At the MACE-MPA-0 (machine-learned potential) level, Al₅Ir₂Ti (space group I4/mmm, tetragonal) shows a volume of 15 Å³/atom.

According to PET-OMat-S+D3(BJ) (machine-learned potential), C₂N₂S₂Se (space group Pnma, orthorhombic) has a volume of 19 Å³/atom. Experimentally, it has a volume of 20.37 Å³/atom (diffraction).

According to DFT-PBEsol, BiPTe2S4 (space group P1) has a volume of 27 Å³/atom.

At the DFT-PBEsol level, CuIr₇ (space group Fm3̄m, cubic) (-2% biaxial strain in the (001) plane) shows a volume of 14 Å³/atom.

According to optB88-vdW, Co₃CrS₄ (space group P4̄3m, cubic) has a volume of 17 Å³/atom.

According to hybrid DFT (HSE06), Al₆CoNiPt₂ (space group P3m1, trigonal) has a volume of 15 Å³/atom.

At the HSE06+D3 level, monoclinic benzene (C₆H₆) (-3% biaxial strain in the (001) plane) shows a volume of 9 Å³/atom. Experimentally, unstrained C6H6 (P21/c) has a volume of 8.51 Å³/atom (296 K, diffraction).

At the r²SCAN+D3(BJ) level, 2H-tantalum disulfide shows a volume of 20 Å³/atom. When it is measured, the volume is 19.18 Å³/atom (diffraction).

At the DFT (r2SCAN) level, Pd₃Sc₂Y (space group P4/mmm, tetragonal) (at 10 GPa) shows a volume of 18 Å³/atom.

At the GFN1-xTB (tight binding) level, PbTi3O7 (space group P21/m) (+3% uniaxial strain along [010]) shows a volume of 11 Å³/atom.

At the DFT (r2SCAN) level, Nb2Ni3 (space group I4/mmm) shows a volume of 14 Å³/atom.

According to PET-MAD-S 1.6 (machine-learned potential), RbYO2 (space group P63/mmc) (at 10 GPa) has a volume of 15 Å³/atom.

At the DFT-PBEsol level, Cu₂Fe₄Ti₅Zr (space group I4/mmm, tetragonal) shows a volume of 13 Å³/atom.

At the hybrid DFT (HSE06) level, LaMn₂Sn₂ (space group I4/mmm, tetragonal) shows a volume of 25 Å³/atom.

According to DFT-PBEsol, CaCoF₅ (space group C2/m, monoclinic) (-3% biaxial strain in the (001) plane) has a volume of 14 Å³/atom.

At the DFT-PBEsol level, CoPt₇ (space group Fm3̄m, cubic) (spins alternating (111) planes) shows a volume of 15 Å³/atom.

At the vdW-DF3-opt2 level, SiSb4Se7 (space group P-3m1) shows a volume of 26 Å³/atom.

At the DFT-PBEsol level, Ta3W13 (space group Amm2) (at 5 GPa) shows a volume of 16 Å³/atom.

At the DFT-PBEsol level, copper(I) vanadate (space group I4̄2m, tetragonal) shows a volume of 11 Å³/atom.

At the rev-vdW-DF2 level, HfTi2Te6 (space group P-31m) (P-31m order with 33% unlike pairs) shows a volume of 28 Å³/atom.

According to DFT-PBEsol, CsCl-type IrTi has a volume of 15 Å³/atom. Measurements on IrTi (P4/mmm) find a volume of 15.21 Å³/atom (diffraction).

According to DFT-PBEsol, Ca₂Fe₂N₃ (space group C2/m, monoclinic) (-1.6% uniaxial strain along [010]) has a volume of 12 Å³/atom.

At the DFT (r2SCAN) level, Nb₅P₆Ta (space group Amm2, orthorhombic) (-2% biaxial strain in the (100) plane) shows a volume of 16 Å³/atom.

According to DFT-PBEsol, Co₂O₃Sr (space group Cmmm, orthorhombic) has a volume of 13 Å³/atom.

According to DFT-PBEsol, GaRh (space group P2₁3, cubic) has a volume of 14 Å³/atom. Experiment gives GaRh (Pm-3m) a volume of 13.55 Å³/atom (diffraction).

At the DFT (r2SCAN) level, Ti5Ni4Al (space group P4/mmm) shows a volume of 14 Å³/atom.

At the hybrid DFT (HSE06) level, Cu₂Ga₄VZr (space group P4mm, tetragonal) (-3% uniaxial strain along [100]) shows a volume of 15 Å³/atom.

According to MEAM (force field), Co₂Mn₃Ni₇ (space group Pmmm, orthorhombic) has a volume of 11 Å³/atom.

According to PET-OMat-S (machine-learned potential), Sc3As2Se (space group P63/mmc) (-1.5% uniaxial strain along [0001]) has a volume of 21 Å³/atom.

At the SevenNet-0 (machine-learned potential) level, CaLaPTe (space group R3m, rhombohedral) shows a volume of 30 Å³/atom.

At the rSCAN level, Au₂Ga₃Zn (space group Pn3̄m, cubic) shows a volume of 19 Å³/atom.

According to PET-OMat-S (machine-learned potential), GeBi2S2Te2 (space group Pmm2) has a volume of 32 Å³/atom.